{"compound": "H1 In1 S2", "space_group": "Pmn2₁", "method": "r2SCAN", "optical permittivity ε_opt": 6.68, "lowest Γ-point optical vibrational wavenumber [cm^-1]": 62, "highest phonon frequency at Γ with the non-analytical term correction [cm^-1]": 2270, "average frequency of the IR-active modes [cm^-1]": 103}
{"compound": "Na2Be3Al2F14", "space_group": "P1", "method": "r2SCAN", "optical permittivity ε_opt": 1.72}
{"compound": "LiBiS2", "space_group": "C2/m", "method": "r2SCAN", "optical permittivity ε_opt": 11.45}
{"compound": "potassium sodium beryllium fluoride KNa₂BeF₅", "space_group": "I4/mcm", "method": "r2SCAN", "optical permittivity ε_opt": 1.90, "frequency of the lowest-lying optical mode [cm^-1]": 70, "highest phonon frequency at Γ with the non-analytical term correction [cm^-1]": 921, "reciprocal effective permittivity for polarons (1/ε∞ − 1/ε0)": 0.374}
{"compound": "Rb2Ti6O13", "space_group": "C2/m", "method": "HSE06", "optical permittivity ε_opt": 3.40, "lowest Γ-point optical vibrational wavenumber [cm^-1]": 42, "highest phonon frequency at Γ with the non-analytical term correction [cm^-1]": 997}
{"compound": "Bi1 Mg2 O6 P1", "space_group": "Pnma", "method": "r2SCAN", "optical permittivity ε_opt": 3.32, "lowest Γ-point optical vibrational wavenumber [cm^-1]": 43, "highest phonon frequency at Γ with the non-analytical term correction [cm^-1]": 1148, "lowest IR-active phonon frequency [cm^-1]": 77, "birefringence Δn at zero frequency": 1.27}
{"compound": "lithium barium antimonide LiBaSb", "space_group": "P6₃/mmc", "method": "r2SCAN", "optical permittivity ε_opt": 8.48, "lowest Γ-point optical vibrational wavenumber [cm^-1]": 64, "highest phonon frequency at Γ with the non-analytical term correction [cm^-1]": 341, "average frequency of the IR-active modes [cm^-1]": 83}
{"compound": "rubidium uranium titanium oxide Rb₂UTiO₆", "space_group": "R3m", "method": "r2SCAN", "optical permittivity ε_opt": 5.73, "lowest Γ-point optical vibrational wavenumber [cm^-1]": 103, "highest phonon frequency at Γ with the non-analytical term correction [cm^-1]": 781, "lowest IR-active phonon frequency [cm^-1]": 103, "birefringence Δn at zero frequency": 4.25}
{"compound": "As4 Br1 K1 O6", "space_group": "P6/mmm", "method": "r2SCAN", "optical permittivity ε_opt": 3.75}
{"compound": "B1 N2 Na3", "space_group": "C2/m", "method": "r2SCAN", "optical permittivity ε_opt": 3.14}
{"compound": "lithium bismuth indium telluride LiBi₂InTe₄", "space_group": "R3̄m", "method": "r2SCAN", "optical permittivity ε_opt": 26.80}
{"compound": "Ho1 O6 Pb2 Sb1", "space_group": "P2₁/c", "method": "r2SCAN", "optical permittivity ε_opt": 5.26, "lowest Γ-point optical vibrational wavenumber [cm^-1]": -5, "highest phonon frequency at Γ with the non-analytical term correction [cm^-1]": 745}
{"compound": "B2 Ba1 O6 Ti1", "space_group": "Pmn2₁", "method": "r2SCAN", "optical permittivity ε_opt": 3.37, "lowest Γ-point optical vibrational wavenumber [cm^-1]": -20, "highest phonon frequency at Γ with the non-analytical term correction [cm^-1]": 1522, "lattice contribution to the static permittivity": 8.3}
{"compound": "Sc3AsO6", "space_group": "I213", "method": "r2SCAN", "optical permittivity ε_opt": 4.66}
{"compound": "K3TaF8", "space_group": "P63mc", "method": "HSE06", "optical permittivity ε_opt": 2.02, "lowest Γ-point optical vibrational wavenumber [cm^-1]": 31, "highest phonon frequency at Γ with the non-analytical term correction [cm^-1]": 640}
{"compound": "B2 F7 Rb1", "space_group": "Imm2", "method": "r2SCAN", "optical permittivity ε_opt": 1.67}
{"compound": "scandium uranium oxide Sc₂UO₆", "space_group": "P3̄1m", "method": "r2SCAN", "optical permittivity ε_opt": 5.32, "frequency of the lowest-lying optical mode [cm^-1]": 129, "highest phonon frequency at Γ with the non-analytical term correction [cm^-1]": 745, "largest principal refractive index": 2.31, "maximum principal-axis Born charge Z* for Sc [e]": 4.69}
{"compound": "Br1 La1 S1", "space_group": "P4/nmm", "method": "PBE", "optical permittivity ε_opt": 5.60, "lowest Γ-point optical vibrational wavenumber [cm^-1]": -28, "highest phonon frequency at Γ with the non-analytical term correction [cm^-1]": 293}
{"compound": "Cl1 Sc1 Te1", "space_group": "Pmmn", "method": "r2SCAN", "optical permittivity ε_opt": 6.97}
{"compound": "cesium silver yttrium chloride Cs₂AgYCl₆", "space_group": "Fm3̄m", "method": "r2SCAN", "optical permittivity ε_opt": 3.03}
{"compound": "RbTlTi2O5", "space_group": "Cm", "method": "r2SCAN", "optical permittivity ε_opt": 4.19, "lowest Γ-point optical vibrational wavenumber [cm^-1]": 38, "highest phonon frequency at Γ with the non-analytical term correction [cm^-1]": 896}
{"compound": "Bi1 O6 Sb1 Sr2", "space_group": "P2₁/c", "method": "r2SCAN", "optical permittivity ε_opt": 4.63, "frequency of the lowest-lying optical mode [cm^-1]": 62, "highest phonon frequency at Γ with the non-analytical term correction [cm^-1]": 668}
{"compound": "C1 Cu1 N1 Se1", "space_group": "P6₃mc", "method": "r2SCAN", "optical permittivity ε_opt": 4.62}
{"compound": "beryllium aluminum sulfide BeAl₂S₄", "space_group": "I4̄2m", "method": "r2SCAN", "optical permittivity ε_opt": 4.66, "lowest Γ-point optical vibrational wavenumber [cm^-1]": 163, "highest phonon frequency at Γ with the non-analytical term correction [cm^-1]": 586, "average frequency of the IR-active modes [cm^-1]": 301}
{"compound": "wurtzite AlN", "space_group": "P63mc", "method": "HSE06", "optical permittivity ε_opt": 4.14, "lowest Γ-point optical vibrational wavenumber [cm^-1]": 248, "highest phonon frequency at Γ with the non-analytical term correction [cm^-1]": 930, "experiment": "electronic permittivity = 4.6"}
{"compound": "sodium gold oxide NaAuO₂", "space_group": "C2/m", "method": "HSE06", "optical permittivity ε_opt": 4.04, "lowest Γ-point optical vibrational wavenumber [cm^-1]": 108, "highest phonon frequency at Γ with the non-analytical term correction [cm^-1]": 704}
{"compound": "N3 Nb1 O2 Ti2", "space_group": "C2/m", "method": "r2SCAN", "optical permittivity ε_opt": 9.04, "lowest Γ-point optical vibrational wavenumber [cm^-1]": 122, "highest phonon frequency at Γ with the non-analytical term correction [cm^-1]": 849, "lowest IR-active phonon frequency [cm^-1]": 122, "birefringence Δn at zero frequency": 3.05}
{"compound": "TlInS2-III", "space_group": "P63/mmc", "method": "r2SCAN", "optical permittivity ε_opt": 8.79, "lowest Γ-point optical vibrational wavenumber [cm^-1]": 33, "highest phonon frequency at Γ with the non-analytical term correction [cm^-1]": 289, "average frequency of the IR-active modes [cm^-1]": 66, "experiment": "TlInS2 (C2/c): electronic permittivity = 6.55 (in the basal plane, 300 K, Wemple-DiDomenico fit to the visible and near-infrared index)"}
{"compound": "ZrIrBi", "space_group": "F-43m", "method": "r2SCAN", "optical permittivity ε_opt": 18.33, "lowest Γ-point optical vibrational wavenumber [cm^-1]": 147, "maximum vibrational wavenumber [cm^-1]": 201}
{"compound": "yttrium copper telluride YCuTe₂", "space_group": "P3m1", "method": "r2SCAN", "optical permittivity ε_opt": 10.59, "lowest Γ-point optical vibrational wavenumber [cm^-1]": 69, "highest phonon frequency at Γ with the non-analytical term correction [cm^-1]": 201, "average frequency of the IR-active modes [cm^-1]": 124}
{"compound": "sodium lithium zinc chloride Na₃Li₄Zn₃Cl₁₃", "space_group": "P6₃", "method": "r2SCAN", "optical permittivity ε_opt": 2.53, "lowest Γ-point optical vibrational wavenumber [cm^-1]": 35, "highest phonon frequency at Γ with the non-analytical term correction [cm^-1]": 442, "average frequency of the IR-active modes [cm^-1]": 106}
{"compound": "Co3InSnS2", "space_group": "R-3m", "method": "r2SCAN", "optical permittivity ε_opt": 30.33}